First-principles data

Ni2SSe (space group P-6m2), (11-20) surface, 3.5 Å film by PBEsol → mean nearest-neighbour (NN) spacing 2.225 Å, z_max − z_min of the slab's atomic positions 2.454 Å, smallest interatomic separation 2.182 Å
Ca4Hf3ZrS12 (space group Pm) by PBE (remark: doubtful: it includes the strain energy of another functional's geometry) → enthalpy of mixing ΔH_mix from the Pnma end members CaZrS₃ and CaHfS₃ 0.033 meV atom⁻¹
zincblende gallium mononitride by PBEsol → cell volume per atom 11.4 Å³ per atom [experiment: GaN (P63mc): volume 11.52 Å³/atom (diffraction)]
C (carbon) (space group Fd3̄m), neutral Hᵢ center, 54 atoms per supercell by PBEsol (remark: doubtful) → total magnetization of the cell 0.481 Bohr magnetons, highest spin magnetic moment among all atomic sites 0.059 Bohr magnetons
TaNbAl6 (space group C2/m), (010) surface, 7.7 Å film by PBEsol → vacuum work function 4.40 eV
ZrTa₂C₃ (space group P3̄m1), (101̄0) slab, 11.0 Å thick by MACE-MPA-0 (machine-learned potential) → E_surf 3.36 J m-2
ScInN₂ (space group R3̄m) by r2SCAN+D3(BJ) → harmonic mean of the directional hole effective masses 0.423 m₀, shear modulus (VRH average) 121.7 GPa, E_Hill 304.7 GPa, elastic tensor component C11 408.1 GPa, elastic tensor component C12 117.1 GPa
BaPbSn₂O₆ (space group I4̄2m) by PBE → a 5.842 Å, cell parameter along the c axis 8.415 Å, density 7.840 g/cm³, mean nearest-neighbour (NN) spacing 2.222 Å, smallest interatomic separation 2.095 Å
TiVO4 (space group P-421m), (100) surface, 6.8 Å film by PBEsol → E_surf 0.79 J m-2
WMoS₄ (space group Cm), two-dimensional crystal, 1-layer by PBE+D3(BJ) → heat of formation -0.90 eV per atom
TiNbO₄ (space group I4̄m2), (100) slab, 7.8 Å thick by PBE → E_surf 0.55 J m-2
NbMo3S8 (space group P-6m2) by PBE+D3(BJ) → a 3.185 Å, cell parameter along the c axis 23.98 Å
SrPtSi (space group P2₁3), (001) slab, 13.1 Å thick by PET-MAD-S 1.6 (machine-learned potential) → E_surf 1.15 J m-2
HfPdSi (space group Pnma) by SCAN (remark: doubtful: it includes the strain energy of another functional's geometry) → heat of formation -1.00 eV per atom
MoSTe (space group P3̄m1), neutral Te_Mo center, biaxially strained by +3% in the (0001) plane (ordered-cell indices), supercell of 24 atoms, chemical potentials of the pure elements by rev-vdW-DF2 → defect formation energy 4.02 eV
GeSi₂ (space group I4̄m2) by PBEsol → calculated widest gap in the density of states around EF 0.435 eV, calculated E_LUMO − E_HOMO 0.435 eV
Ga₄PAsSb₂ (space group Cm), (010) slab, 10.3 Å thick by HSE06@PBE → ionization potential 5.09 eV
In₂Ga₃AlSb₆ (space group Cm) by PBEsol → cell volume per atom 30.6 Å³ per atom
GeC (germanium carbide) (space group P6₃/mmc), two-dimensional crystal, number of layers: 2 by HSE06@PBE → ionization potential 5.34 eV
PbBr₂ (plumbous bromide) (space group P6₃mc), two-dimensional crystal, 1-layer by r2SCAN → CBM depth below vacuum 4.05 eV
SnPtS2Se2 (space group Pm) by HSE06@PBE → calculated Eg 0.76 eV
HfTiC (space group Cmmm) by PET-OMat-S (machine-learned potential) → heat of formation -0.66 eV per atom
In₃Ga₃P₅As (space group P1) by PBE → cell volume per atom 24.0 Å³ per atom
LiCaMg2 (space group P4/mmm), (110) surface, 5.1 Å film by PBE → calculated Eg 0.00 eV
LiLaCdP₂ (space group Pmmm) by PET-OMAD-S (machine-learned potential) → shear modulus (VRH average) 31.43 GPa, E_Hill 81.13 GPa, VRH Poisson's ratio 0.291
zinc-blende CdS (space group F-43m), (110) surface, 18.8 Å film by PBE → mean nearest-neighbour (NN) spacing 2.531 Å, z_max − z_min of the slab's atomic positions 17.04 Å, smallest interatomic separation 2.477 Å
ZrSSe (space group P3̄m1) by r2SCAN+rVV10 (remark: doubtful) → electronic DOS in a window of about ±0.2 eV centered on the Fermi energy 0.111 states/eV per atom
Co3PdSi4 (space group R3), Ru substituting for Co, 1 in 12 by r2SCAN → electronic DOS in a window of about ±0.4 eV centered on the Fermi energy 0.305 states/eV per atom
Li₄Ge₄TaNb₃O₂₀ (space group Pm) by PBEsol → calculated Eg 3.48 eV
HfSn₂GeO₈ (space group P2/m) by PBEsol → average ε∞ 4.606, mean long-wavelength refractive index 2.146
InAl2GaAs3Sb (space group Cm), (010) surface, 4.2 Å film by PET-OMAD-S (machine-learned potential) → E_surf 0.54 J m-2
RbInTe₂, slab model of the (101) surface, around 8 Å in thickness by TPSS → CBM depth below vacuum 3.12 eV